{"compound": "IrSF", "space_group": "P3m1", "method": "DFT-LDA", "formation energy per atom [eV/atom]": -1.09}
{"compound": "ZnHfS2O", "space_group": "Cc", "method": "DFT (PBEsol)", "incompressibility [GPa]": 115}
{"compound": "intermetallic Al7Sn3", "space_group": "C2/m", "method": "HSE06 hybrid DFT", "V/N [Å^3/atom]": 19.9}
{"compound": "hafnium zirconium niobium nitride (HfZrNbN3)", "space_group": "P63mc", "method": "DFT-LDA", "electronic density of states near the Fermi level (within about 0.4 eV) [states/eV per atom]": 0.241}
{"compound": "Ti2ZnGe3", "space_group": "Amm2", "system": "+2% biaxial strain in the (100) plane, other dimensions held", "method": "HSE06 hybrid DFT", "electronic density of states near the Fermi level (within about 0.2 eV) [states/eV per atom]": 0.398, "strain-induced change in total energy [meV/atom]": 9.960, "mean in-plane stress σ_∥ (positive = tensile) [GPa]": 4.869}
{"compound": "intermetallic Ti3Ru", "space_group": "Immm", "method": "RPA@r2SCAN", "formation energy per atom [eV/atom]": -0.37}
{"compound": "Ag2AsS3", "space_group": "Imm2", "system": "-3% isotropic strain within the (100) plane", "method": "DFT (PBEsol)", "mean in-plane stress σ_∥ (positive = tensile) [GPa]": -2.609}
{"compound": "cadmium antimonide (CdSb2)", "space_group": "Pna21", "method": "DFT (PBEsol)", "formation energy per atom [eV/atom]": 0.04}
{"compound": "GaAl6P4As3", "space_group": "R3m", "system": "+1% isotropic strain within the (11-20) plane", "method": "HSE06 hybrid DFT", "calculated smallest direct gap [eV]": 2.386}
{"compound": "LaCoSi", "space_group": "I41md", "system": "on the lattice of LaPdSi", "method": "MS1", "electronic density of states near the Fermi level (within about 0.2 eV) [states/eV per atom]": 0.996}
{"compound": "BeZn3S4", "space_group": "P-43m", "method": "r2SCAN meta-GGA", "formation energy per atom [eV/atom]": -1.04}
{"compound": "CsHF", "space_group": "C2/m", "method": "SCAN+rVV10", "remark": "doubtful", "electron band mass [m_e]": 0.76}
{"compound": "ordered Y3Al0.5Ga0.5N", "space_group": "Fm-3m", "method": "optB86b-vdW", "V/N [Å^3/atom]": 21.2}
{"compound": "strontium disulfide", "space_group": "I4/mcm", "system": "at p = 3 GPa", "method": "HSE12", "calculated band gap [eV]": 2.71, "measured": "SrS2 (C2/c): band gap = 2.47 eV (nanostructure, diffuse reflectance)"}
{"compound": "Ge2Si2C", "space_group": "R3m", "system": "+1.2% isotropic strain within the (0001) plane", "method": "r2SCAN meta-GGA", "remark": "without LO-TO splitting", "highest phonon wavenumber at q = 0 (without LO–TO splitting) [1/cm]": 783}
{"compound": "SrLaNS", "space_group": "R3m", "method": "DFT (PBEsol)", "elastic constant C13 [GPa]": 50.95, "elastic constant C33 [GPa]": 141.5, "elastic constant C44 [GPa]": 46.12, "VRH Poisson's ratio": 0.284, "polycrystalline longitudinal sound velocity [km s⁻¹]": 5.162, "polycrystalline shear wave velocity [km s⁻¹]": 2.836}